Task: estimate the r²SCAN result for rhombohedral Ba₂MnTiS₆ (No. 166).
Answer: volume per atom 22.4 Å3/atom

Task: estimate the r2SCAN+rVV10 result for monoclinic Cs₂CdPH (No. 11).
Answer: volume per atom 31.9 Å3/atom

Q: What does r²SCAN give for tetragonal La₂NiPd₃Al₄ (No. 115)?
A: The volume per atom is 19.3 Å3/atom.

Q: What does r²SCAN give for PbY2O4 (Fd-3m)?
A: The volume per atom is 16.8 Å3/atom.

Q: What does r²SCAN give for cubic SrPd₃B (No. 221)?
A: The volume per atom is 16.6 Å3/atom.

Task: estimate the r²SCAN result for TiMoAs2 (P-3m1).
Answer: volume per atom 16.5 Å3/atom

Task: estimate the r²SCAN result for orthorhombic Ta₆Mn₅Fe (No. 71).
Answer: volume per atom 14.1 Å3/atom

Task: estimate the r2SCAN+U result for monoclinic TlAgPuBr₅ (No. 15).
Answer: volume per atom 35.8 Å3/atom

Q: What does r²SCAN give for hexagonal BaY₂Zn₆ (No. 191)?
A: The volume per atom is 21.9 Å3/atom.

Q: What does r²SCAN give for orthorhombic LaYGa₂ (No. 38)?
A: The volume per atom is 26.2 Å3/atom.

Task: estimate the r2SCAN+rVV10 result for trigonal Cs₂SnAs₂S₆ (No. 164).
Answer: volume per atom 28.2 Å3/atom

Q: What does r²SCAN give for tetragonal Pd₄Pt₄Au (No. 139)?
A: The volume per atom is 15.4 Å3/atom.

Q: What does r²SCAN give for rhombohedral Cs₂YHg₃F₁₂ (No. 166)?
A: The volume per atom is 22.0 Å3/atom.

Task: estimate the r²SCAN result for triclinic V₂Se₃ (No. 2).
Answer: volume per atom 20.4 Å3/atom

Task: estimate the r²SCAN result for orthorhombic TiVC (No. 62).
Answer: volume per atom 11.9 Å3/atom

Task: estimate the r2SCAN+U result for triclinic Cr₃Ti₃Nb₂O₁₆ (No. 1).
Answer: volume per atom 11.6 Å3/atom

Q: What does r²SCAN give for monoclinic Ca₃Au₃Al₈ (No. 12)?
A: The volume per atom is 19.4 Å3/atom.

Q: What does r²SCAN give for CaCu2Si8O20 (P-421c)?
A: The volume per atom is 12.8 Å3/atom.

Task: estimate the r²SCAN result for tetragonal Mg₄Pd₁₅Te (No. 123).
Answer: volume per atom 15.5 Å3/atom

Q: What does r²SCAN give for rhombohedral PrMg₂Ni₉ (No. 166)?
A: The volume per atom is 13.3 Å3/atom.

Task: estimate the r²SCAN result for trigonal La₂CF₂ (No. 164).
Answer: volume per atom 18.2 Å3/atom

Task: estimate the r2SCAN+U result for monoclinic MnHfO₄ (No. 13).
Answer: volume per atom 10.2 Å3/atom

Q: What does r²SCAN give for monoclinic ordered TiTa₂.₅Nb₂.₅ (No. 12)?
A: The volume per atom is 17.9 Å3/atom.

Task: estimate the r²SCAN result for Sr7O(BO3)4 (C2/c).
Answer: volume per atom 13.7 Å3/atom

Task: estimate the r²SCAN result for tetragonal Mg₅RhIn₂ (No. 139).
Answer: volume per atom 19.9 Å3/atom

Task: estimate the r²SCAN result for hexagonal W₄Mn₃ (No. 191).
Answer: volume per atom 14.2 Å3/atom

Q: What does r²SCAN give for Mg4(CN2)N2 (Pnma)?
A: The volume per atom is 11.1 Å3/atom.

Experimentally, C8H10BrNO (P-1) has a volume of 10.09 Å³/atom (295 K, diffraction).
Task: estimate the r2SCAN+rVV10 result for triclinic C₈H₁₀BrNO (No. 2).
Answer: volume per atom 9.4 Å3/atom

Q: What does r²SCAN give for monoclinic Cu₃Au₄Al₂ (No. 12)?
A: The volume per atom is 14.8 Å3/atom.

Task: estimate the r2SCAN+rVV10 result for triclinic C₁₀H₈N₂O₈Se₂V₂ (No. 2).
Answer: volume per atom 11.0 Å3/atom

Task: estimate the r²SCAN result for tetragonal HfTiCu (No. 123).
Answer: volume per atom 16.9 Å3/atom

Q: What does r²SCAN give for cubic Co₂₀Al₃B₆ (No. 225)?
A: The volume per atom is 9.7 Å3/atom.